Simulation summary

[HSE] YScInN3 (P4/nmm): calculated smallest direct gap = 1.650 eV
[r2SCAN+D4] BiF3 (Pnma), (100) slab, d_slab = 6.5 Å: calculated smallest direct gap = 5.368 eV
[PBEsol+D3(BJ)] PbSbO2I, film with its surfaces parallel to the (110) planes, ~11 Å thick, indexed on the ordered crystal's axes: calculated smallest direct gap = 2.343 eV
[HSE] BaCaHgBi2 (Cmc2_1), (110) slab, d_slab = 9.4 Å: calculated smallest direct gap = 0.966 eV
[HSE] BaMg2S3 (Immm), (010) slab, d_slab = 12.9 Å: calculated smallest direct gap = 2.789 eV
[HSE06@PBE] Ga5P3As2 (C2), (100) slab, d_slab = 13.1 Å: calculated smallest direct gap = 1.769 eV; vs experimental value: GaP0.6As0.4 (alloy, F-43m): smallest direct gap = 2.16 eV (polycrystal, 1e+17 carriers per cm³, 300 K, electroreflectance)
[HSEsol] Sr2AsI, film with its surfaces parallel to the (11-20) planes, ~9 Å thick, indexed on the ordered crystal's axes, outermost As replaced by Sb: calculated smallest direct gap = 1.595 eV
[r²SCAN] Ca3N2 (C2/m), (100) slab, d_slab = 4.9 Å: calculated smallest direct gap = 0.618 eV; vs experimental value: bulk Ca3N2 (α, anti-bixbyite, Ia-3): band gap = 1.55 eV
[WC] AgAlSe2 (R-3m): calculated smallest direct gap = 1.220 eV; vs experimental value: AgAlSe2 (I-42d): band gap = 2.7 eV (powder, diffuse reflectance)
[r2SCAN+rVV10] K2CaSn2S4 (C2/m), (010) slab, d_slab = 8.1 Å: calculated smallest direct gap = 1.494 eV
[HISS] BaCaS2 (P63/mmc), (11-20) surface, 4.2 Å film: calculated smallest direct gap = 3.525 eV
[MS-B86bl] SrGeSe3 (C2/m), (001) slab, d_slab = 9.4 Å: calculated smallest direct gap = 2.050 eV
[r²SCAN] InGeBr3 (R-3), (10-11) surface, 12.2 Å film: calculated smallest direct gap = 2.247 eV
[r²SCAN] IrP2 (P2_1/c), (010) slab, d_slab = 14.5 Å (remark: doubtful: the gap is so narrow that the bands may be crossed or inverted): calculated smallest direct gap = 0.323 eV
[HSE06+D3] In4Ga2Te3Se3 (Cm), 2D form, layer count 2: calculated smallest direct gap = 1.550 eV
[GGA-PBEsol] RbLiCl2 (Cmcm): calculated smallest direct gap = 5.143 eV
[HSE] Al2BP3 (Imm2), (100) surface, 9.0 Å film: calculated smallest direct gap = 1.780 eV
[WC] InGaTe3 (P2_1/c): calculated smallest direct gap = 0.716 eV
[HSE12] CsSrSbBr6 (P312), (11-20) surface, 3.8 Å film (remark: doubtful: the cells may differ in a second way, such as a distortion that only some of them made, so their differences needn't come from the stated change): calculated smallest direct gap = 3.266 eV
[HSE] CdHgZnS3 (P2_1), (100) slab, d_slab = 6.0 Å: calculated smallest direct gap = 2.791 eV
[SCAN+rVV10] In3Al2AsSb4 (I-4m2), (100) slab, d_slab = 8.9 Å: calculated smallest direct gap = 0.648 eV
[r²SCAN] InAl4AsSb4 (R3m): calculated smallest direct gap = 0.304 eV
[HISS+SOC] LaPSe (Pnma), (010) slab, d_slab = 11.6 Å (remark: doubtful: the gap is so narrow that the bands may be crossed or inverted): calculated smallest direct gap = 0.129 eV
[GGA-PBEsol] LuSeO3F (P21/m), (010) surface, 3.4 Å film: calculated smallest direct gap = 4.441 eV